DFT results

## Al2PAs [R3m]
SevenNet-l3i5 (machine-learned potential) results
remark: without LO-TO splitting
highest-frequency Γ mode without LO–TO splitting: 423 cm-1

## SrTi2HfO6 [R32]
r2SCAN results
magnetization M: 0.2 μB/atom

## Zn4RhFeO7 [No. 194]
PBE+U results
theoretical Eg sampled on the k-grid (possibly larger than the full-zone gap, set to 0 when less than 0.1 eV): 0.00 eV

## TiNbSi4 [No. 38]
r2SCAN results
volume per atom: 15 Å^3/atom

## Zn3S2Se [C222]
PBE+D3(BJ) results
arithmetic mean of the Voigt and Reuss shear moduli: 38.62 GPa
polycrystalline Young's modulus (Hill): 99.82 GPa
isotropic Poisson ratio (VRH): 0.292
longitudinal sound velocity vl (polycrystalline): 5.080 km s⁻¹
transverse wave speed cT in a polycrystalline solid: 2.752 km s⁻¹

## nitratine (sodium nitrate) [No. 167], pressure: 4 GPa
PET-OMat-S (machine-learned potential) results
lowest optical phonon frequency at Γ (imaginary shown as negative): 59.64 cm-1

## diamond cubic Si [Fd-3m]
rVV10 results
volume per atom: 21 Å^3/atom
lab value: volume 20.02 Å³/atom (diffraction)

## WCo [No. 187]
SevenNet-0 (machine-learned potential) results
lowest optical phonon frequency at Γ (imaginary shown as negative): 106.2 cm-1

## Cu2AsCl [No. 187], pressure: 2 GPa
PBE+D3(BJ) results
cell parameter a: 4.050 angstrom
unit-cell edge length c: 15.78 angstrom
theoretical density: 5.278 g/cc
nearest-neighbor distance averaged over all atoms: 2.297 angstrom
minimum first-shell coordination distance d_min of Cu: 2.338 angstrom
longest Cu bond length in the first coordination shell: 2.559 angstrom

## Na4AuBiS4 [No. 12], -3.6% axial strain along [010] at fixed cross-section
PBEsol results
mean density of states in a window of roughly ±0.2 eV centred on EF: 0.426 states/eV per atom
ΔE vs. the undeformed cell: 8.468 meV/atom
uniaxial stress (+ tensile, − compressive): -2.864 GPa

## MgPbZr2O6 [No. 25]
PBEsol results
volume per atom: 14 Å^3/atom

## tetragonal germanium dioxide
r2SCAN results
volume per atom: 9 Å^3/atom
lab value: volume 9.21 Å³/atom (diffraction)

## HfPtS4 [No. 10]
GLLB-SC results
direction-averaged hole mass mh (harmonic mean): 0.570 m_0

## Hf5CrSb9 [No. 85]
PBE results
cell parameter a: 9.050 angstrom
unit-cell edge length c: 8.604 angstrom

## IrPtCo2Cu2 [No. 156], +1% uniaxial deformation along [0001]
PBEsol results
avg. transverse strain εT: -0.194 %

## Sr3HfZr2O9 [No. 123]
PBE results
remark: doubtful
direction-averaged hole mass mh (harmonic mean): 1.276 m_0

## AgCuO [No. 63], (100) in-plane biaxial strain of -1.5%
PBE+D3(BJ) results
direction-averaged hole mass mh (harmonic mean): 0.939 m_0

## Ba2SnPbO6 [No. 123], pressure: 10 GPa
HSEsol results
remark: doubtful: the step to a band edge, which was taken from another method's bands, may not hold here
theoretical E_gap: 1.2 eV

## GaAl2BN4 [No. 8]
HSE06@PBE results
theoretical direct gap Eg,dir: 4.196 eV

## Mn2Ni4InGa [No. 166]
PET-OMat-S (machine-learned potential) results
lowest optical phonon frequency at Γ (imaginary shown as negative): 88.45 cm-1

## Li2TaNbO6 [C2/m]
LDA results
me*: 1.39 m_0

## ZrNbSi2 [No. 47], pressure: 7.5 GPa
r2SCAN results
mean density of states in a window of roughly ±0.2 eV centred on EF: 0.498 states/eV per atom

## GeS2 [Pa-3]
PBE+D3(BJ) results
volume per atom: 18 Å^3/atom
lab value: GeS2 (I-42d): volume 22.88 Å³/atom (diffraction)

## NaFeF3 [Cmcm]
PBE results
cell parameter a: 3.128 angstrom
lattice constant b: 10.45 angstrom
unit-cell edge length c: 7.472 angstrom
theoretical density: 3.694 g/cc
nearest-neighbor distance averaged over all atoms: 2.139 angstrom
lab value: a = 3.138, b = 10.209, c = 7.459 Å (300 K, diffraction, on the paper's own axes)